SnGeSi4 (P3m1, trigonal) (uniaxial [1-100] strain of +1.5%) was studied in r2SCAN, where its volume equals 23.0 Å³/atom.
Experiment gives unstrained CaF2 (Fm-3m) a volume of 13.59 Å³/atom (diffraction). Within PBEsol, fluorite calcium fluoride (+2% equibiaxial strain in (001)) is found to have a volume of 13.7 Å³/atom.
In the lab, unstrained CuCl (F-43m) shows a volume of 19.90 Å³/atom (diffraction). Within CHGNet 0.3.0+D3(BJ) (machine-learned potential), nantokite (cuprous chloride) (-0.75% equibiaxial strain in (110)) is found to have a volume of 18.6 Å³/atom.
MgCd2Zn3O6 (Cm) (at 10 GPa) was studied in PET-OMat-S+D3(BJ) (machine-learned potential), where its volume equals 12.5 Å³/atom.
InGaAl2Se6 (Cm) was studied in r2SCAN, where its volume equals 28.3 Å³/atom.
Within vdW-DF-C09, WSnS3Te (P2_1/m, monoclinic) is found to have a volume of 22.6 Å³/atom.
Within PBEsol, TiNbGe4 (F222, orthorhombic) is found to have a volume of 16.2 Å³/atom.
Within PBEsol, C2Si3 (C2/m) is found to have a volume of 12.1 Å³/atom.
Pt2GeSi (P4mm) was studied in PBEsol, where its volume equals 15.0 Å³/atom.
Within PBE, HfNb2C3 (C2/m, monoclinic) (C2/m ordering, 39% unlike pairs) is found to have a volume of 11.7 Å³/atom.
ZrSnS3Se (P3m1) was studied in PBE+D3(BJ), where its volume equals 22.9 Å³/atom.
Within r2SCAN+D3(BJ), NbMoSe3Te (P3m1) (+2% biaxial strain in the (0001) plane) is found to have a volume of 23.2 Å³/atom.
ordered ZnS0.5Se0.5 (Cm, monoclinic) was studied in LDA, where its volume equals 20.2 Å³/atom.
InAuO (P4/mmm, tetragonal) was studied in SevenNet-0 (machine-learned potential) (remark: doubtful: it relaxed to a cell whose proportions differ from the given one's by over 8%), where its volume equals 17.6 Å³/atom.
Hf3NbN4 (C2/c, monoclinic) was studied in PBE, where its volume equals 11.5 Å³/atom.
RhPtCu6 (P-6m2, hexagonal) (-1% equibiaxial strain in (10-10)) was studied in SevenNet-l3i5 (machine-learned potential), where its volume equals 12.6 Å³/atom.